Computed values

Crystal & Symmetry & System & Theory & Remark & Result & experiment \\
\hline
NiCoGeSi(001) & P2$_1$/m & 11.7 Å thick film & GGA-PBE & - & workfunction 4.46 eV & - \\
ZrHf$_3$O$_8$ & Pmm2 & neutral Hf vacancy (V$_{\mathrm{Hf}}$) (site 1 of 2), supercell size: 24 atoms & GGA-PBE & - & average displacement of first-nearest-neighbor atoms away from the defect site 0.181 Å; largest displacement of a host atom 0.775 Å & - \\
trigonal Se & P3221 & neutral O interstitial, 27-atom cell & r2SCAN+D3(BJ)-ATM & - & calculated largest E$_g$ near the Fermi energy 1.024 eV; calculated energy of the lowest unoccupied state relative to the highest occupied state 1.024 eV & undoped Se (P3121): band gap 1.79 eV \\
BiSn$_3$Ni$_3$ & Cm & Cu atom occupying a Ni lattice site (Cu$_{\mathrm{Ni}}$) (next to 1 Bi, 3 Ni and 6 Sn), Cu doping level: 16.7% & r²SCAN & - & density of states N(E) averaged over approximately E$_F$ ± 0.4 eV 0.406 states/eV per atom & - \\
Pb$_2$AlCo$_2$ & P$\bar{3}$m1 & neutral Co vacancy (V$_{\mathrm{Co}}$), supercell size: 30 atoms, reference: pure elements & DFT-LDA & - & formation energy -0.04 eV & - \\
Zn$_3$MgS$_2$Se$_2$ & P3m1 & neutral Mg vacancy (V$_{\mathrm{Mg}}$), supercell size: 32 atoms & GGA-PBE & doubtful & total spin moment per cell 0.217 Bohr magnetons; maximum site-projected spin moment 0.041 Bohr magnetons & - \\
GaInS$_3$(11$\bar{2}$0) & R3c & 6.4 Å thick film & HSE06@PBE & - & calculated direct band gap 2.138 eV & bulk GaInS3 (P61): band gap 2.73 eV (imaging spectroscopic ellipsometry) \\
W3MoSe5STe2 & Pm & - & PET-OMat-S+D3(BJ) (machine-learned potential) & - & mean atomic volume 20.9 Å³/atom & - \\
ScGeBi3Te7 & P3m1 & neutral Te vacancy (site 4 of 7), 36-atom cell & HSE & - & calculated largest E$_g$ near the Fermi energy 0.545 eV; calculated energy of the lowest unoccupied state relative to the highest occupied state 0.545 eV & - \\
normal spinel magnesium orthostannate & - & - & PW91 & - & enthalpy of formation -2.35 eV per atom & - \\
Bi$_3$AuGa$_2$(11$\bar{2}$0) & P6/mmm & 10.9 Å thick film & GGA-PBE & doubtful & density of states N(E) averaged over approximately E$_F$ ± 0.2 eV 0.392 states/eV per atom & - \\
MgZnGe2O6 & R3 & - & GGA-PBE & - & mean atomic volume 10.2 Å³/atom & - \\